tetragonal MgCd2HgSe4 (space group I-42m, No. 121)
functional: OFR2
m_e*: 0.09 m_e

rock salt gallium antimonide
functional: HSE06
calculated band gap: 0.00 eV
expt.: GaSb (zinc blende, F-43m): band gap 0.72 eV (300 K, optical absorption)

tetragonal TiTa2W (space group P4/mmm, No. 123), keeping the TiTa2Cr lattice
functional: r²SCAN
lowest zone-center optical phonon frequency (negative if imaginary): 93.41 1/cm

monoclinic NaAgAsCl6 (space group C2, No. 5)
functional: LDA
remark: doubtful: the average over energy may be far from the value at the Fermi level itself, and can even change the other way
electronic density of states near the Fermi level (within about 0.2 eV): 0.550 states/eV per atom